When orthorhombic Si2ZrO6 (space group Immm, orthorhombic) is calculated with DFT-PBEsol, the heat of formation is -2.3 eV/atom. We ran MACE-MPA-0 (machine-learned potential) on Cr2WVN4 (space group P3m1) and found that its bulk modulus is 270 GPa. We ran PBE+U on monoclinic GdHfF7 (space group P2_1, monoclinic) and found that its a is 6.141 angstrom, its lattice parameter b is 5.879 angstrom, its unit cell dimension c is 8.379 angstrom and its conventional unit cell angle β is 103.1 °. We ran DFT-PBEsol on hexagonal manganese monotelluride (space group P6_3/mmc, hexagonal) ((0001) biaxial strain, ε = -1.5%) and found that its net spin moment is 0.0 μB/atom. When tetragonal GdBiV2O8 (space group I-4m2, tetragonal) is calculated with MACE-MPA-0 (machine-learned potential), the lowest Γ-point phonon frequency excluding acoustic modes (imaginary reported as negative) is 75.23 cm⁻¹. We ran DFT-PBE on orthorhombic IrCo2Ni (space group Pmmm, orthorhombic) ([010]–[001] shear strain: +3.6%) (remark: not the ground state) and found that its mean density of states in a window of roughly ±0.2 eV centred on E_F is 1.562 states/eV per atom, its average v_F is 2.348 10⁵ m/s, its spin polarisation in the vicinity of the Fermi level is -27.90 %, its max. atomic spin moment m_s is 1.549 μB, its ΔE vs. the undeformed cell is 7.234 meV atom⁻¹ and its shearing stress (τ) is 5.384 GPa. We ran DFT-PBE on NaSnP (space group P63mc) and found that its CBM effective mass is 0.28 mₑ. When cubic TaCo (space group Pm-3m, cubic) is calculated with DFT (LDA), the mean atomic volume is 13 Å³ per atom. When tetragonal ordered Zr0.2Ti0.8N (space group I4/m, tetragonal) is calculated with AM05, the mean density of states in a window of roughly ±0.2 eV centred on E_F is 0.401 states/eV per atom. When crednerite CuMnO2 (under uniaxial strain of -0.75% in the [010] direction) is calculated with DFT-PBEsol, the distance from oxygen to the furthest atom in its first coordination sphere is 1.924 angstrom. In experiments on Bi2SeTe2 (R-3m), the formation enthalpy is -101.6 kJ/mol (powder, 298 K, EMF of concentration cells). When Bi2SeTe2 (space group R-3m) is calculated with PBE+D3(BJ), the heat of formation is -0.3 eV/atom. We ran r²SCAN+D3(BJ) on monoclinic GaAl2 (space group C2/c, monoclinic) and found that its mean density of states in a window of roughly ±0.2 eV centred on E_F is 0.358 states/eV per atom.